Formula	Symmetry	System	Functional	Result	experiment
monoclinic Mg1 N4 Si2 Zn1	Pc	uniaxial strain ε = -1.2% along [010]	HSE06	calculated smallest direct gap 5.541 eV	-
trigonal C1 N1 Nb4 S2	P-3m1	+3.6% shear deformation between [1-100] and [0001]	PET-OMAD-S (machine-learned potential)	total energy per atom referenced to zero strain 6.639 meV per atom; shear stress component 4.353 GPa	-
rhombohedral LAO	R-3c	at a pressure of 3 GPa	PBEsol	volume per atom 10.6 Å³ per atom	LaAlO3 (R-3c) at ambient pressure: volume 11.05 Å³/atom (diffraction)
rhombohedral S1 Se1 Sn2	R-3m	-	PBE	heat of formation -0.42 eV per atom	-